{"formula": "A15 W", "case": "-0.75% equibiaxial strain in (001)", "xc": "PBEsol", "V/N [A^3/atom]": 15.7, "observed": "unstrained W (Pm-3n): volume 16.42 Å³/atom (diffraction)"}